First-principles data

formula  symmetry  system  functional  result  experiment
ordered Mg$_{0.5}$Cd$_{0.25}$Hg$_{0.25}$Te  I$\bar{4}$  +1.5% equibiaxial strain in (001)  GLLB-SC  calculated smallest direct gap 2.079 eV  -
K$_6$H$_4$ClF  C2/m  -  DSH  calculated smallest direct gap 6.860 eV  -
B3 BeSe  -  -3% equibiaxial strain in (111)  r2SCAN  calculated smallest direct gap 4.727 eV  unstrained BeSe (zincblende, F-43m): smallest direct gap = 5.5 eV (direct gap at zone centre)
Cd$_3$BeS$_2$Te$_2$  Pm  -0.75% equibiaxial strain in (001)  GLLB-SC  calculated smallest direct gap 1.056 eV  -
Lu$_5$N$_3$O$_3$  Pmm2  -  LAK  calculated smallest direct gap 2.878 eV  -
C$_5$H$_5$BrIN  P2$_1$/m  -  MGGAC  calculated smallest direct gap 2.747 eV  -
Ca$_2$BiTaO$_6$  C2/m  -  HSE06@PBE  calculated smallest direct gap 3.728 eV  -
monoclinic fergusonite LuNbO$_4$  -  -2% strain applied along the [010] axis  HSE06  calculated smallest direct gap 5.432 eV; direction-averaged hole mass m$_h$ (harmonic mean) 1.694 mₑ; E$_{strain}$ 3.243 meV atom⁻¹; uniaxial tensile stress (negative in compression) -4.448 GPa  -
Zn$_2$Sb$_2$O$_7$  C2/m  +1.2% strain applied along the [001] axis  r²SCAN50  calculated smallest direct gap 6.926 eV  -
MgCd$_3$Zn$_2$Se$_6$  Cm  -1.5% biaxial strain parallel to (001), zero out-of-plane strain  r2SCAN  calculated smallest direct gap 1.536 eV  -
PbSnO$_3$  I4/mcm  -1.5% equibiaxial strain in (001)  LDA  calculated smallest direct gap 2.305 eV  unstrained PbSnO3 (Fd-3m): band gap = 2.8 eV (powder, UV-vis diffuse reflectance)
Mg$_2$CuAlS$_4$  I$\bar{4}$2m  -  DD-r²SCANH  calculated smallest direct gap 4.046 eV  -
Ba$_2$HfSe$_4$  P2$_1$/m  shear strain of +2.25% between the [100] and [010] directions  OFR2  calculated smallest direct gap 2.294 eV  -
ordered In$_{0.625}$Ga$_{0.375}$Se$_{0.875}$S$_{0.125}$  P3m1  1.5 GPa  HSE06+D3  calculated smallest direct gap 1.287 eV  -
KYHfTiO$_6$  F$\bar{4}$3m  8 GPa  HSE06  calculated smallest direct gap 3.898 eV; direction-averaged hole mass m$_h$ (harmonic mean) 1.162 mₑ  -
KCaHgSb  P$\bar{4}$3m  -  PBEsol+D3  calculated smallest direct gap 0.990 eV  -
C$_5$H$_{12}$Cl$_2$N$_4$OZn  P$\bar{1}$  1.5 GPa  HSE06+D3(BJ)  calculated smallest direct gap 5.823 eV  -
ordered Y$_2$Ga$_{0.5}$Sc$_{0.5}$N$_3$  C2/m  -  PBE0  calculated smallest direct gap 3.009 eV  -
LaBi$_4$ScO$_9$  Cm  -  HSE06  calculated smallest direct gap 3.045 eV  -
SiP  C2/m  -  OFR2  calculated smallest direct gap 1.143 eV  SiP (Cmc21): band gap = 1.71 eV
orthorhombic BaSi$_2$  Pnma  -  sX-LDA  calculated smallest direct gap 1.131 eV  BaSi2 (Pnma): smallest direct gap = 1.39 eV (film, 500 nm, 295 K, direct absorption edge from photocurrent spectrum)
Sr$_2$TeSeV$_4$O$_{16}$  C2/m  +1% strain applied along the [100] axis  HSE06  calculated smallest direct gap 2.547 eV  -
Ag$_2$CdSiS$_3$Te  Cm  -  HSE06  calculated smallest direct gap 1.766 eV; direction-averaged hole mass m$_h$ (harmonic mean) 0.784 mₑ  -
S  Pnnm  -1.5% equibiaxial strain in (001)  HSE06+D3(BJ)  calculated smallest direct gap 3.333 eV  -